Computed values

We ran HSE06@PBE on In2GeSiO7 (space group Cm) (ε_biax = +1.6% in the (001) plane) and found that its theoretical smallest direct gap is 4.105 eV. We ran hybrid DFT (HSE06) on a nanosheet of InScS3 and found that its theoretical smallest direct gap is 2.100 eV. In experiments on Ga0.5In0.5P (alloy, F-43m), the band gap is 1.9 eV (298 K, direct, disordered, lattice-matched to GaAs, spectroscopic ellipsometry). When InGaP2 (space group P3m1) is calculated with HSE06@PBE, the theoretical smallest direct gap is 1.179 eV. When Al4Se3S (space group P3m1) (constrained to the Ga4Se3S lattice) is calculated with r2SCAN+D3(BJ), the theoretical smallest direct gap is 2.497 eV. Experiment gives AlN (F-43m) a smallest direct gap of 5.93 eV (film, spectroscopic ellipsometry). When AlN (space group Fm-3m) (at 10 GPa) is calculated with LAK, the theoretical smallest direct gap is 7.473 eV. We ran HSE06@PBE on a nanosheet of NbAlAs2Br2 and found that its theoretical smallest direct gap is 1.433 eV. Experiment gives unstrained ZnS (β, F-43m) a band gap of 3.54 eV (300 K). We ran GW (G₀W₀@PBE) on zinc-blende ZnS (space group F-43m) (+1.5% uniaxial strain along [111]) and found that its theoretical smallest direct gap is 3.253 eV. When CsBa2PI2 (space group P-6m2) (+1.12% shear strain between [0001] and [11-20]) is calculated with B3LYP, the theoretical smallest direct gap is 2.388 eV. We ran GW (G₀W₀@LDA) on antifluorite Rb2S (space group Fm-3m) and found that its theoretical smallest direct gap is 3.858 eV. Experiment gives SiO2 (P42/mnm) at ambient pressure an optical gap of 8.75 eV (single crystal, 290 K, optical absorption threshold). We ran hybrid DFT (HSE06) on stishovite (SiO2) (pressure: 3 GPa) and found that its theoretical smallest direct gap is 7.368 eV. We ran DFT-PBEsol on Sn2Mg3O5 (space group I4/mmm) and found that its theoretical smallest direct gap is 1.179 eV. We ran DFT-PBE on Hf3SiO8 (space group I-42m) and found that its theoretical smallest direct gap is 4.938 eV. We ran HSE06@PBE on AlGa5P6 (space group P3m1) (uniaxial strain ∥ [1-100]: +0.5%) and found that its theoretical smallest direct gap is 2.092 eV. We ran PBE0@PBE on LiTl2InF6 (space group Fm-3m) and found that its theoretical smallest direct gap is 6.021 eV. We ran PBE+D3(BJ) on BiSb3SeTe5 (space group Cm) (remark: doubtful: the gap is so narrow that the bands may be crossed or inverted) and found that its theoretical smallest direct gap is 0.084 eV. When ilmenite-type SnMnO3 (space group R-3) ((0001) biaxial strain, ε∥ = -2.25%, ε⊥ = 0) is calculated with DFT (LDA) (remark: doubtful: the gap is so narrow that the bands may be crossed or inverted), the theoretical smallest direct gap is 0.186 eV. When AuLi2KO2 (space group I4mm) (uniaxial strain ∥ [110]: +0.5%) is calculated with mBJ, the theoretical smallest direct gap is 4.364 eV. Measurements on MgGeN2 (Pna21) find a band gap of 4.28 eV (film, optical transmittance). We ran HSE06@PBE on orthorhombic MgGeN2 (space group Pna21) (uniaxial strain ∥ [010]: +1%) and found that its theoretical smallest direct gap is 4.044 eV. We ran hybrid DFT (HSE06) on In3P2As (space group I-4m2) ((100) biaxial strain, ε∥ = +1.6%, ε⊥ = 0) and found that its theoretical smallest direct gap is 0.788 eV. When BaSeO4 (space group F-43m) (on the lattice of BaSO4) is calculated with DFT-PBEsol, the theoretical smallest direct gap is 3.663 eV. We ran PBE0 on SnGeHf2O8 (space group Cmm2) (pressure: 2 GPa) and found that its theoretical smallest direct gap is 4.834 eV. Experiment gives unstrained ZnGeN2 (Pna21) a band gap of 3.2 eV (powder, diffuse reflectance at room temperature). We ran HSE06@PBE on ZnGeN2 (space group R-3m) (ε_biax = +1% in the (10-10) plane) and found that its theoretical smallest direct gap is 1.884 eV. In experiments on ZnMgO2 (alloy, P63mc), the band gap is 4.5 eV (film). When ZnMgO2 (space group P-6m2) (ε_biax = -0.5% in the (10-10) plane) is calculated with HSE06@PBE, the theoretical smallest direct gap is 3.847 eV. When Al2PAs (space group R3m) (ε_biax = -1% in the (0001) plane) is calculated with HSE06@PBE, the theoretical smallest direct gap is 2.962 eV. When AlScN2 (space group C2/m) is calculated with vdW-DF-cx, the theoretical smallest direct gap is 1.158 eV. We ran vdW-DF-C09 on α-AlLiO2 (space group R-3m) and found that its theoretical smallest direct gap is 6.265 eV. Measurements on Sn4SSe3 (alloy, Pnma) find a band gap of 0.94 eV (300 K). When Sn4SSe3 (space group Pm) is calculated with PBE0, the theoretical smallest direct gap is 2.092 eV. As measured, unstrained MnPS3 (C2/m) has an optical gap of 2.94 eV (with localised transitions between d levels at lower energies, at 5 K). When MnPS3 (space group C2/m) ((001) biaxial strain, ε∥ = +2.4%, ε⊥ = 0) is calculated with DFT-PBE, the theoretical smallest direct gap is 1.244 eV. When BAlAsSb (space group R3m) is calculated with DFT (LDA), the theoretical smallest direct gap is 1.054 eV. When a nanosheet of GaTe is calculated with DFT-PBE, the theoretical smallest direct gap is 1.656 eV. We ran TPSS on Zr2Pb3O7 (space group I4/mmm) and found that its theoretical smallest direct gap is 2.102 eV. In experiments on In0.5Ga1.5O3 (alloy, monoclinic beta-Ga2O3 type (dominant), C2/m), the band gap is 4.55 eV (film). We ran vdW-DF2 on Ga3InO6 (space group Cm) and found that its theoretical smallest direct gap is 1.021 eV.